With r²SCAN+D3(BJ), we obtain for silver aluminum sulfide in R-3m a calculated Eg (direct) of 2.558 eV. As measured, AgAlS2 (I-42d) has a band gap of 3.19 eV (the energy of the direct band-edge exciton, at 300 K, by thermoreflectance spectroscopy, on a single crystal). With PBEsol, we obtain for a (11-20)-cut slab of ZnKP (film thickness ~10 Å, plane indexed on the ordered lattice, Cs replacing the outermost K atoms) a calculated Eg (direct) of 1.165 eV. Calculations on ScLa3O6(010) in Amm2 (9.3 Å thick layer) with HSE06 yield a calculated Eg (direct) of 3.819 eV. Calculations on ScKSeTe(11-20) in R3m (4.1 Å thick layer) with HSE06 yield a calculated Eg (direct) of 2.979 eV.